Calculated properties

In experiments on C2H3N (P21/c) at ambient pressure, the volume is 9.72 Å³/atom (293 K, diffraction).
Q: What does r²SCAN+D3(BJ) give for MeCN [P2_1/c, #14] (at a pressure of 6 GPa)?
A: The atomic volume is 8 A^3/atom.